First-principles data

At the r2SCAN+rVV10 level, TlBr (Cmcm, #63) shows a density ρ of 7.22 g/cm^3, an energy above the lowest-energy combination of other phases of 9 meV per atom and an atomization energy per atom of 2.86 eV per atom. When TlBr (B2, Pm-3m) is measured, the density is 7.557 g/cm³. When TlBr (Pm-3m) is measured, the cohesive energy is 2.4 eV per atom.

According to r²SCAN, NdSmO3 (Cm, #8) has a density ρ of 7.38 g/cm^3 and an energy above the lowest-energy combination of other phases of 6 meV per atom.

According to GGA-PBE, RbNa2SbS4 (I-42m) has a B_0 of 19 GPa.

According to r²SCAN, LaNiSiN (P4/nmm, #129) has a ΔH_f of -1.20 eV per atom.

According to r²SCAN, Ba4CaPtIn2 (Fmmm) has a ΔH_f of -0.54 eV per atom.

At the r²SCAN level, Cs3AuSn2Sb2 (Cmm2) shows a ΔH_f of -0.33 eV per atom.

According to r2SCAN+U, cubic CsMnCl3 has a V/N of 27.0 Å³ per atom. In the lab, CsMnCl3 (R3m) shows a volume of 28.11 Å³/atom (diffraction).

According to r2SCAN linear response, Monte Carlo, VO (C2/m) (transition: Néel) has a T_N (linear response) of 845 K.

According to r2SCAN+rVV10, chalcopyrite CuGaTe2 (species: Te) has a tellurium release energy referenced to solid Te of 0.43 eV per Te atom and a first-step mass loss due to Te release of 43.8 %.

At the r2SCAN+D3 level, P2NH3F2 (Cc, #9) shows a density ρ of 1.79 g/cm^3.

At the r2SCAN+rVV10 level, CsPdI3 (Pm-3m, #221) shows a net magnetic moment μ of 0.00 μB/atom.

According to r²SCAN, MnGe (P63/mmc) has a V/N of 16.3 Å³ per atom.